lapieite (CuNiSbS3) / HSE / unit cell dimension a 5.053 Å / cell length b 7.431 Å / cell length c 12.50 Å / D_calc 4.814 g/cm3 / avg. NN distance rNN 2.278 Å / shortest interatomic contact 2.220 Å; vs observed: a = 4.9, b = 7.422, c = 12.508 Å (X-ray diffraction, on the paper's own axes), density 4.97 g/cm³ (lapieite)
NiTa2Se6 (space group C2/m), sheet, 2 layers / HSE06+D3(BJ) / average DOS within approximately ±0.2 eV of the Fermi level 0.148 states/eV per atom
rock-salt SnSe, Rh_Sn defect, 1 in 27 / AM05 / calculated highest occupied to lowest unoccupied eigenvalue gap 0.000 eV
BaRhO6I (space group P312), H_i× defect, 27-atom cell / HSE (remark: doubtful) / calculated widest DOS gap near the Fermi level EF 1.478 eV
Ni2AlP(010) slab (space group P2_1/c), 8.2 Å film / vdW-DF3-opt1 / average DOS within approximately ±0.2 eV of the Fermi level 0.529 states/eV per atom
RhPtCuAl (space group F-43m), Ga_Pt defect, 1 in 8 / r²SCAN / unit cell dimension a 5.971 Å / average distance from the dopant site to its 8 nearest neighbors 2.620 Å / ΔV_atom/V_atom 0.101 %
MoRh3Zn2(110) slab (space group P4/mmm), 6.0 Å film / optB88-vdW (remark: doubtful: it includes the strain energy of another functional's geometry) / surface formation energy 2.36 J/m2
PdNi3(10-10) slab (space group R-3m), 4.4 Å film / HSE (remark: doubtful) / electron work function 4.45 eV
SrCuAs(11-20) slab (space group P-6m2), 6.2 Å film / GGA-PBEsol / electron work function 3.50 eV
KHg2AlS4 (space group I222), (001) surface, 12.7 Å film / GGA-PBEsol / calculated band gap 1.81 eV
Ti3Nb3C2N4 (space group Pm), neutral C vacancy (next to 4 Nb and 2 Ti), 24-atom cell / BEEF-vdW / average DOS within approximately ±0.4 eV of the Fermi level 0.414 states/eV per atom
ordered Ga0.75Al0.25P0.625Sb0.375 (space group R3m), Ga_Al× defect (site 2 of 2), 48-atom cell, from the pure elements / GGA-PBEsol / formation energy 0.03 eV
YPd2Sb (space group P6_3/mmc) / vdW-DF2 / average DOS within approximately ±0.2 eV of the Fermi level 0.611 states/eV per atom
Ba6CaMg (space group I4/mmm), (100) surface, 12.7 Å film / GGA-PBEsol / avg. NN distance rNN 3.838 Å / film thickness (nucleus to nucleus) 9.975 Å / shortest interatomic contact 3.531 Å
SiC2N4 (space group Pn-3m), Ag substituting for Si, 1 in 4 / GGA-PBEsol / ΔE_sub 7.53 eV
AgAuCuSn (space group P3m1) / rev-vdW-DF2 (remark: doubtful: it includes the strain energy of another functional's geometry) / formation energy 0.12 eV/atom
Ge3Sn3Si2 (space group Cm) / rSCAN (remark: doubtful: it includes the strain energy of another functional's geometry) / mixing energy relative to Ge3Si5 and Ge3Sn5 in the I-42m structure 41.60 meV per atom
Ba2Nb5O9 (space group P4/mmm), K_Ba defect, 1 in 4 / r²SCAN / unit cell dimension a 4.161 Å / cell length c 12.26 Å / average distance from the dopant site to its 12 nearest neighbors 2.926 Å / ΔV_atom/V_atom -0.745 %
Pu2TaRh9 (space group P-3m1) / PET-OMat-S (machine-learned potential) / mean atomic volume 15.7 A^3/atom
YPdAuIn (space group F-43m), neutral Au-on-Pd antisite, 32-atom cell / r2SCAN+SOC / average DOS within approximately ±0.4 eV of the Fermi level 0.455 states/eV per atom
Fe5Pt2Ni (space group Pbam), V_Ni× defect, 32-atom cell, from the pure elements / SevenNet-0 (machine-learned potential) (remark: doubtful: it relaxed to a cell whose proportions differ from the given one's by over 8%) / formation energy 0.76 eV
NiCu4Al5(110) slab (space group P4/mmm), 8.3 Å film / GGA-PBEsol / electron work function 4.63 eV
NaSnF2Cl(010) slab (space group P2_1/m), 9.9 Å film / vdW-DF3-opt2 / ionization potential (IP) 5.96 eV
TiPtAu (space group P4/nmm) / HSE (remark: doubtful: it includes the strain energy of another functional's geometry) / formation energy -0.82 eV/atom